Calculated properties

PET-MAD-S 1.6 (machine-learned potential) run on β-Nb2N (P-31m) finished: average volume per atom = 13.5 A^3/atom
DFT (r2SCAN) run on Cs2SnBr2I4 (I4/mmm) finished: average volume per atom = 43.3 A^3/atom
SevenNet-l3i5+D3(BJ) (machine-learned potential) run on ordered Hf₀.₂₅Ti₀.₇₅O₂ (#12) finished: average volume per atom = 11.0 A^3/atom
PBE+D3(BJ) run on Ge₅Si₃Sn₄ (#8) finished: average volume per atom = 26.1 A^3/atom
DFT (PBE) run on CaCd2As2 (P-3m1) finished: average volume per atom = 24.8 A^3/atom; vs expt.: volume = 23.99 Å³/atom (diffraction)
DFT (r2SCAN) run on CdHg₃Mg₂S₆ (#8) finished: average volume per atom = 24.7 A^3/atom
MACE-MPA-0 (machine-learned potential) run on ordered In₀.₂Al₀.₈As₀.₈Sb₀.₂ (#44) finished: average volume per atom = 25.7 A^3/atom
PET-OMAD-S (machine-learned potential) run on CN₂Nb₂Ta (#6) finished: average volume per atom = 11.5 A^3/atom
PBE+D3(BJ) run on rhombohedral Sb₂Te₃ finished: average volume per atom = 31.5 A^3/atom; vs expt.: volume = 31.24 Å³/atom (diffraction)
DFT (PBE) run on N₆Nb₂Ta₃V (#174) finished: average volume per atom = 11.2 A^3/atom
PET-MAD-S 1.6+D3(BJ) (machine-learned potential) run on CaI₈Pb₃ (#164) finished: average volume per atom = 41.9 A^3/atom
DFT (r2SCAN) run on fluorite-type CoSi₂ (#225) finished: average volume per atom = 12.5 A^3/atom; vs expt.: volume = 12.87 Å³/atom (diffraction)